First-principles data

Crystal & Space group & Method & Result & lab value \\
\hline
AlGaTe4Zn & I-4, #82 & DFT (r2SCAN) & calculated least direct gap 1.61 eV & - \\
Ba4O10Ti3 & Fmm2, #42 & hybrid DFT (HSE06) & calculated least direct gap 4.12 eV; calculated band gap with spin-orbit coupling 3.87 eV & - \\
Cu2K2S4Th & C2/m, #12 & DFT (r2SCAN) & calculated least direct gap 1.29 eV & optical gap = 2.17 eV (at an unstated temperature, by optical spectroscopy) \\
Ga4Sb2SnTe & I-42m, #121 & HSE06+D3 & calculated least direct gap 1.00 eV; calculated band gap with spin-orbit coupling 0.78 eV; density 5.67 g/cm³; energy above competing phases 25 meV/atom & - \\